Calculations on ZrVSi4 (zirconium vanadium silicide) [P2, No. 3] with MACE-MPA-0 (machine-learned potential) yield a minimum optical phonon frequency ω_min at the Γ point (imaginary modes negative) of 128.7 cm-1. Calculations on Sn2ZrPbO6 (tin zirconium lead oxide) [P4/mmm, No. 123] with GGA-PBE yield a cell volume per atom of 15 Å³ per atom. Calculations on ZnCdHg2S2Te2 [P3m1, No. 156] (-1% isotropic strain within the (0001) plane) with Stillinger-Weber (force field) yield a cell volume per atom of 27 Å³ per atom. Measurements on Si (Fd-3m) find a band gap of 1.12 eV (diamond structure). Calculations on silicon with GW (G0W0@PBE) yield a calculated band gap of 1.1 eV. Measurements on InP (zinc blende (B3), F-43m) at ambient pressure find a highest zone-centre phonon of 306.9 cm⁻¹ (confocal micro-Raman). With GGA-PBEsol, we obtain for wurtzite indium phosphide (pressure: 1.5 GPa) (remark: without LO-TO splitting) a maximum zone-center phonon frequency (no LO-TO splitting) of 338 cm-1. Calculations on ordered InSe0.625S0.375 [P3m1, No. 156] with PBE+D3 yield a CBM effective mass of 0.11 m₀. Calculations on ordered Ge0.75Si0.25O2 [R-3, No. 148] ([1-100] axis strained uniaxially by +0.8%) with PBE+D3(BJ) yield a CBM effective mass of 0.21 m₀. Measurements on unstrained SrSb2O6 (P-31m) find a band gap of 5.0 eV (powder, optical). Calculations on PbSb2O6-type strontium metaantimonate [P-31m, No. 162] (-3.6% biaxial strain parallel to (0001), zero out-of-plane strain) with PBE0@PBE yield a calculated band gap of 6.0 eV. Calculations on SnSSe [Cm, No. 8] (+1.6% isotropic strain within the (001) plane) with PET-OMat-S+D3(BJ) (machine-learned potential) yield an elastic strain energy of 3.925 meV/atom and a direction-averaged in-plane stress σ_ip (positive for tension) of 1.525 GPa. Experiment gives unstrained Y2Mn2O7 (Fd-3m) a volume of 11.03 Å³/atom (diffraction). Calculations on pyrochlore Y2Mn2O7 ([001] axis strained uniaxially by -1.5%) with PET-OMat-S+D3(BJ) (machine-learned potential) yield a cell volume per atom of 11 Å³ per atom. Calculations on Ga2AlBAs4 [Pm, No. 6] (under uniaxial strain of +1.5% in the [100] direction, other dimensions fixed) with MS2 yield a CBM effective mass of 0.20 m₀. As measured, AuSn4 (η, PtSn4 type, Aea2) has a formation enthalpy of -39.5 kJ/mol. With PBEsol+D3, we obtain for η-AuSn4 [Ccce, No. 68] (remark: doubtful: it includes the strain energy of another functional's geometry) an enthalpy of formation of -0.1 eV per atom. Calculations on intermetallic MoPt2 [Immm, No. 71] (+2.4% isotropic strain within the (001) plane) with PET-OMAD-S (machine-learned potential) yield an elastic strain energy of 27.67 meV/atom and a direction-averaged in-plane stress σ_ip (positive for tension) of 12.10 GPa. With MACE-MPA-0 (machine-learned potential), we obtain for SnSi2O6 [C2, No. 5] ([001] axis strained uniaxially by -2%) a cell volume per atom of 15 Å³ per atom. With r²SCAN, we obtain for Li2BiNbO6 (lithium bismuth niobium oxide) [Fm-3m, No. 225] (remark: doubtful) a direction-averaged hole mass m_h (harmonic mean) of 1.550 m₀. With PBE+D3(BJ), we obtain for TiSn2S3Se3 [P3m1, No. 156] a calculated E_g^dir of 0.333 eV. Calculations on HfWO5 (hafnium tungsten oxide) [Pmn21, No. 31] with PET-OMat-S (machine-learned potential) yield a cell volume per atom of 15 Å³ per atom. Calculations on Cd2ZnS2Se [Imm2, No. 44] (-2.4% isotropic strain within the (010) plane) with HSE06@PBE yield a calculated band gap of 1.7 eV. Calculations on ordered Hf0.4Ti0.6N [C2/m, No. 12] (-0.8% isotropic strain within the (001) plane) with WC yield a DOS near E_F (about ±0.2 eV) of 0.395 states/eV per atom, an elastic strain energy of 2.402 meV/atom and a direction-averaged in-plane stress σ_ip (positive for tension) of -4.711 GPa. Calculations on CoNiCu [Fmm2] with optB88-vdW yield a DOS near E_F (about ±0.2 eV) of 1.287 states/eV per atom, an average v_F of 2.514 10⁵ m/s, a spin polarization near the Fermi level of -72.51 % and a maximum local spin moment of 1.666 Bohr magnetons. Calculations on GaVGe2 (gallium vanadium germanide) [P3m1, No. 156] with GGA-PBE (remark: doubtful) yield a maximum local spin moment of 0.454 Bohr magnetons. With GGA-PBE, we obtain for FePt2Pd [Pmmm] (on the lattice of FePt2Ni) a DOS near E_F (about ±0.2 eV) of 0.928 states/eV per atom, an average v_F of 3.767 10⁵ m/s, a spin polarization near the Fermi level of 4.50 % and a maximum local spin moment of 2.957 Bohr magnetons. With GGA-PBE, we obtain for NaAuO (sodium gold oxide) [Pnma, No. 62] (pressure: 8 GPa) a cell volume per atom of 14 Å³ per atom. Calculations on L10 PtPd with vdW-DF-C09 (remark: without LO-TO splitting) yield a maximum zone-center phonon frequency (no LO-TO splitting) of 214 cm-1.